Computed values

- Ti11Ta7Sn9C12 (space group P31m): r²SCAN volume 14.5 Å³/atom
- rhombohedral NaYZn(SO4)3 (space group R3c): r²SCAN volume 14.3 Å³/atom
- rhombohedral tantalum indium carbide (Ta6In3C4) (space group R-3m): r²SCAN volume 15.3 Å³/atom
- trigonal cerium thorium oxide (CeThO4) (space group P-3m1): r²SCAN volume 14.1 Å³/atom
- tetragonal Ta8Nb8InSe6S (space group P4mm): r2SCAN+rVV10 volume 18.4 Å³/atom
- tetragonal zirconium silicide (Zr5Si3) (space group I4/mcm): r²SCAN volume 19.0 Å³/atom [measured: Zr5Si3 (P63/mcm): volume = 18.71 Å³/atom (diffraction)]
- cubic radium bismuth iodide (Ra3BiI3) (space group Pm-3m): r2SCAN+rVV10 volume 53.7 Å³/atom
- monoclinic copper magnesium tantalum nitride (Cu3Mg5TaN6) (space group C2): r²SCAN volume 15.7 Å³/atom
- tetragonal yttrium magnesium silicide (Y4MgSi3) (space group I4/mcm): r²SCAN volume 23.1 Å³/atom
- triclinic Hg5Cd12GeSe6S12 (space group P1): r2SCAN+rVV10 volume 26.0 Å³/atom
- rhombohedral calcium tin telluride (CaSnTe2) (space group R-3m): r2SCAN+rVV10 volume 32.4 Å³/atom
- tetragonal cesium manganese iridium arsenide (CsMn6Ir4As2) (space group I4/mmm): r²SCAN volume 17.9 Å³/atom
- monoclinic TlCa5Co2(SeO3)8 (space group C2): r2SCAN+U volume 16.2 Å³/atom
- triclinic strontium palladium gold fluoride (Sr7Pd8AuF48) (space group P-1): HSE06 volume 16.5 Å³/atom
- Cu16Be16H (space group I4/mmm), no spin: r²SCAN volume 9.4 Å³/atom
- tetragonal Li8OS3 (space group I4/mmm): r²SCAN volume 13.4 Å³/atom